Calculated properties

With TM, we obtain for Ag$_{8}$Cu(100) surface (P$\bar{1}$) (film thickness 9.4 Å) a DOS near E$_{F}$ (about ±0.2 eV) of 0.280 states/eV per atom. Calculations on neutral antisite N on the C sublattice (N$_{C}$) (site 3 of 3) in Nb$_{6}$C$_{5}$N (P$\bar{3}$1m) (relative to the pure elements, supercell of 36 atoms) with optB88-vdW (remark: doubtful: it includes the strain energy of another functional's geometry) yield a defect formation energy of -1.8 eV. With hybrid DFT (HSE06), we obtain for a neutral N interstitial defect (N$_{i}$) in VNi$_{2}$Al$_{3}$ (P4/mmm) (24-atom supercell) a DOS near E$_{F}$ (about ±0.4 eV) of 0.259 states/eV per atom. Calculations on a neutral S vacancy (site 2 of 4) in a sheet of ScPS4 (36-atom cell, from the pure elements) with r²SCAN+D3(BJ)-ATM yield a defect formation energy of 1.5 eV. Calculations on neutral interstitial S (S$_{i}$) in Ba$_{4}$Bi$_{2}$S (C2/m) (28-atom supercell) with DFT (r2SCAN) yield a greatest distance moved by any host atom of 1.044 Å. With DFT-PBEsol, we obtain for YTaN$_{2}$O(001) surface (Pnma) (film thickness 11.0 Å) an electron affinity χ of 3.2 eV. Calculations on NbW$_{2}$S$_{3}$Te$_{3}$ (Cm) with r²SCAN+D3(BJ)-ATM yield an enthalpy of formation of -0.6 eV per atom. With DFT (r2SCAN), we obtain for the (001) surface of Fe2GeO5 (Cmcm) (9.4 Å film) a surface energy per unit area of 1.2 J m⁻². With DFT-PBEsol, we obtain for a (010) surface slab of WPt$_{2}$ (about 8 Å thick, with gold in place of the outermost platinum) an average nearest-neighbor distance of 2.712 Å, a geometric thickness (center to center of the outermost atoms) of 6.083 Å and a distance from a substituted site to the nearest host atom in the film of 2.723 Å. Calculations on marcasite-type osmium ditelluride(010) surface (film thickness 16.0 Å) with r²SCAN+rVV10 (remark: doubtful: it includes the strain energy of another functional's geometry) yield a surface energy per unit area of 1.4 J m⁻². Calculations on Ca$_{2}$Zn$_{2}$CuAl (Cmcm) with DFT (r2SCAN) yield a mean interatomic distance between copper and its 12 nearest neighbouring atoms of 2.968 Å. Calculations on In-site Sn (Sn$_{In}$) in Pd$_{3}$In (Pm$\bar{3}$m) (substituted fraction x = 1/8) with rev-vdW-DF2 yield a DOS near E$_{F}$ (about ±0.4 eV) of 0.737 states/eV per atom. With DFT-PBEsol, we obtain for P-site As (As$_{P}$) (site 2 of 4) in SrP$_{3}$ (C2/m) (substituted fraction x = 1/24) a calculated electronic gap between occupied and empty levels of 0.107 eV. Calculations on InGa$_{5}$Bi$_{6}$ (C2/m) with MACE-MPA-0 (machine-learned potential) yield a V/N of 27 Å³/atom. Calculations on CaRuBi$_{2}$O$_{8}$ (P2/m) with SOGGA yield a DOS near E$_{F}$ (about ±0.4 eV) of 0.438 states/eV per atom. Calculations on PdAgTl2Cl6 (Fm-3m) with DFT-PBEsol yield a DOS near E$_{F}$ (about ±0.4 eV) of 0.234 states/eV per atom. With DFT-PBEsol, we obtain for ScNbSi(100) surface (P4/nmm) (film thickness 5.8 Å) an E$_{vac}$ − E$_{F}$ of 3.7 eV. With r²SCAN+rVV10, we obtain for a neutral vacancy on the Ag sublattice (V$_{Ag}$) (next to 12 Ag) in CrAg$_{7}$ (Fm$\bar{3}$m) (Cr-rich case, periodic cell with 32 atoms) (remark: doubtful: it includes the strain energy of another functional's geometry) a defect formation energy of 1.2 eV. With r²SCAN+D3(BJ), we obtain for neutral antisite Ag on the Al sublattice (Ag$_{Al}$) (6-fold site) in Ca$_{3}$Ag$_{4}$Al$_{7}$ (P$\bar{1}$) (relative to the pure elements, supercell of 28 atoms) a defect formation energy of 0.1 eV. Calculations on the (111) surface plane of lithium hexahydridoplatinate(IV) (Fm$\bar{3}$m) (film thickness 15.3 Å) with TASK yield an E$_{vac}$ − E$_{VBM}$ of 6.6 eV. Calculations on a neutral Ge vacancy (site 6 of 6) in Sn2Ge6Se7Te (Pm) (32-atom cell) with hybrid DFT (HSE06) yield a calculated largest gap near E$_{F}$ of 0.794 eV and a calculated electronic gap between occupied and empty levels of 0.000 eV. Calculations on La$_{2}$PtCuGe$_{4}$ (Amm2) with PET-MAD-S 1.6 (machine-learned potential) (remark: without LO-TO splitting) yield a highest phonon wavenumber at q = 0 (without LO–TO splitting) of 220 cm⁻¹. With DFT-PBEsol, we obtain for CaCuO$_{2}$(001) surface (Cmcm) (film thickness 3.8 Å) an electron affinity χ of 4.3 eV. With vdW-DF-cx, we obtain for a 2D sheet of WSSe an E$_{vac}$ − E$_{VBM}$ of 5.7 eV. With DFT (r2SCAN), we obtain for α-tungsten monoboride a V/N of 10 Å³/atom. Experiment gives it a volume of 10.27 Å³/atom (diffraction). Calculations on neutral antisite Ag on the Au sublattice (Ag$_{Au}$) in AuAg$_{2}$Sn (P4/mmm) (relative to the pure elements, supercell of 32 atoms) with vdW-DF-cx (remark: doubtful: it includes the strain energy of another functional's geometry) yield a defect formation energy of 0.2 eV. Calculations on MnAu$_{2}$Ga (Fm$\bar{3}$m) with PBEsol+SOC yield a total magnetic moment per atom of 1.0 μ_B/atom. With DFT (r2SCAN), we obtain for PdAu$_{3}$Cu$_{2}$In$_{3}$(10$\bar{1}$0) surface (P$\bar{6}$2m) (film thickness 6.6 Å) an E$_{vac}$ − E$_{F}$ of 4.7 eV. With DFT (LDA), we obtain for a sheet of CdCl2 (R-3m) (5 layers) a calculated band gap E$_{g}$ of 3.3 eV. Measurements on bulk CdCl2 (R-3m) find a band gap of 6.4 eV (single crystal, near-normal-incidence reflectance). With hybrid DFT (HSE06), we obtain for Ca$_{2}$MgS$_{3}$ (P$\bar{3}$m1) a calculated band gap E$_{g}$ of 3.6 eV. Calculations on Ge$_{3}$Si$_{4}$C$_{3}$ (Cm) with DFT (r2SCAN) yield an a-axis length of 11.55 Å, a b lattice parameter of 3.401 Å and a c lattice constant of 8.658 Å. Calculations on a 2D sheet of SrH$_{2}$S$_{2}$ (P$\bar{3}$m1) (2L) with DFT (LDA) yield a cleaving energy of 0.3 J m⁻².